A (100)-oriented surface of tetragonal WZnAl$_{2}$ intermetallic (#119) (7.4 Å film) was studied in r²SCAN, where its mean nearest-neighbour distance equals 2.585 Å, its film thickness (nucleus to nucleus) equals 5.706 Å and its shortest interatomic distance d$_{min}$ equals 2.556 Å. A (110)-oriented surface of tetragonal La$_{2}$AsSe (#123) (12.1 Å film) was studied in HISS (remark: doubtful), where its electronic DOS in a window of about ±0.2 eV centered on the Fermi energy equals 0.248 states/eV per atom. A (010)-oriented surface of monoclinic magnesium beryllium selenide MgBe$_{2}$Se$_{3}$ (#9) (5.8 Å film) was studied in HSE, where its calculated band gap equals 3.31 eV. Within optB88-vdW, orthorhombic Ti$_{2}$Ru$_{3}$Ir$_{3}$Al$_{4}$ intermetallic (#44) is found to have an electronic DOS in a window of about ±0.4 eV centered on the Fermi energy of 0.265 states/eV per atom. Within HSE, Pt substituting for Pd (next to 5 Mn and 9 Pd) in Mn2Pd3 (I4/mmm) (16.7% Pt) (remark: not the ground state) is found to have a M$_{tot}$ per cell of 19.07 μ_B and a maximum site-projected spin moment of 4.403 μ_B. Within PBEsol+D3, a chlorine substitutional on oxygen in triclinic GaPOS$_{3}$ (#1) (16.7% Cl) is found to have a calculated electronic gap between occupied and empty levels of 0.500 eV. As measured, TiRh (P4/mmm) has a volume of 14.95 Å³/atom (diffraction). tetragonal TiRh intermetallic (#123) was studied in SG4, where its average volume per atom equals 14.5 A^3/atom. A selenium substitutional on tellurium in trigonal scandium iridium telluride Sc$_{6}$IrTe$_{2}$ (#157) (1 in 12) was studied in LDA (remark: doubtful: it includes the strain energy of another functional's geometry), where its substitution energy E$_{sub}$ equals -0.52 eV. A (001)-oriented surface of cubic manganese ditelluride (#205) (12.6 Å film) was studied in HSE (remark: doubtful: this k-mesh is coarse for a metal), where its WF equals 4.56 eV. trigonal ordered Hf$_{0.5}$Zr$_{0.5}$N (#150) was studied in r²SCAN, where its electronic DOS in a window of about ±0.4 eV centered on the Fermi energy equals 0.508 states/eV per atom and its enthalpy of mixing ΔH$_{mix}$ from the P$\bar{6}$2m end members ZrN and HfN equals 3.870 meV per atom. Within TASK, a neutral silver vacancy in tetragonal BaAg$_{2}$BSe$_{4}$ (#121) (32-atom cell) is found to have an electronic DOS in a window of about ±0.4 eV centered on the Fermi energy of 0.355 states/eV per atom. Within GGA-PBEsol, the (110) surface of SrScCuTe3 (Cmcm) (8.0 Å film) is found to have a CBM depth below vacuum of 3.54 eV. Within r²SCAN, an aluminum substitutional on zinc in cubic beryllium zinc sulfide BeZn$_{3}$S$_{4}$ (#215) (1 in 12) is found to have a length of lattice vector a of 5.258 Å, an average nearest-neighbor distance at the 4-coordinate dopant site of 2.279 Å and an atomic volume change ΔΩ/Ω$_{0}$ of -0.066 %. Within GGA-PBEsol, Ti substituting for Mn in CrMn2Si (Fm-3m) (1 in 16) is found to have an electronic DOS in a window of about ±0.4 eV centered on the Fermi energy of 0.863 states/eV per atom. A copper substitutional on zinc (8-fold site) in orthorhombic Sr$_{2}$Ag$_{4}$Zn$_{3}$In intermetallic (#21) (1 in 9) was studied in GGA-PBEsol, where its substitution energy E$_{sub}$ equals 0.46 eV. A neutral H interstitial in Al4NAs3 (C2) (48-atom cell) was studied in GGA-PBEsol, where its maximum displacement of a host atom from its unrelaxed position equals 0.826 Å. Within GGA-PBEsol, the (11-20) surface of V3AgS6 (R-3) (8.2 Å film) is found to have a mean nearest-neighbour distance of 2.267 Å, a film thickness (nucleus to nucleus) of 7.699 Å and a shortest interatomic distance d$_{min}$ of 2.156 Å. Within GGA-PBEsol, a neutral Mo vacancy in MoCo2Al (P4/mmm) (32-atom cell, from the pure elements) is found to have a formation enthalpy of 3.36 eV. A neutral Ga-on-Cu antisite in CuGa2Te4 (P-42m) (28-atom cell) was studied in r²SCAN, where its electronic DOS in a window of about ±0.4 eV centered on the Fermi energy equals 0.348 states/eV per atom. A (10$\bar{1}$0)-oriented surface of trigonal PdNiSn$_{2}$ intermetallic (#164) (10.4 Å film) was studied in GGA-PBEsol, where its WF equals 4.36 eV. Within r2SCAN+rVV10, a neutral hydrogen interstitial in trigonal hafnium titanium tin sulfide Hf$_{2}$TiSnS$_{8}$ (#156) (36-atom cell, from the pure elements) is found to have a formation enthalpy of 0.94 eV. A neutral titanium-on-silicon antisite defect in tetragonal TiSiC$_{2}$ (#115) (32-atom cell, from the pure elements) was studied in MACE-MPA-0 (machine-learned potential), where its formation enthalpy equals 0.63 eV. A neutral S vacancy (site 2 of 3) in CdHg7S3Te5 (P1) (32-atom cell) was studied in r²SCAN, where its maximum displacement of a host atom from its unrelaxed position equals 2.233 Å. Within AM05, cubic neptunium phosphide (#221) is found to have a calculated band gap of 0.00 eV.